DFT results

With HSE, we obtain for SrMg₅P₄ (P3̄m1, No. 164) a calculated Eg (direct) of 2.64 eV, a calculated band gap with SOC of 1.88 eV, a volumetric mass density of 2.61 g/cc and a decomposition energy ΔEd (compound minus competing phases) of 22 meV atom⁻¹. Calculations on LiSrBS₃ (Pnma, No. 62) with r²SCAN yield a calculated Eg (direct) of 2.80 eV. With r2SCAN+U, we obtain for Ag4Mn3O8 (R32) a calculated Eg (direct) of 1.03 eV and a calculated band gap with SOC of 1.01 eV. With HSE, we obtain for CaAl2Se2S2 (Cccm) a calculated Eg (direct) of 4.44 eV. With HSE, we obtain for scheelite-type BaMoO4 (I41/a) a calculated Eg (direct) of 5.73 eV, a volumetric mass density of 4.88 g/cc and a decomposition energy ΔEd (compound minus competing phases) of -145 meV atom⁻¹. Experimentally, it has a band gap of 4.43 eV (Urbach fit of absorption edge) and a density of 4.975 g/cm³ (scheelite). With HSE, we obtain for Bi₃NbO₇ (C222₁, No. 20) a calculated Eg (direct) of 3.14 eV. Calculations on SnSO4 (P-1) with HSE yield a calculated Eg (direct) of 4.52 eV. Calculations on HgCd₂Te₂Se (Cm, No. 8) with HSE yield a calculated Eg (direct) of 0.88 eV and a calculated band gap with SOC of 0.66 eV.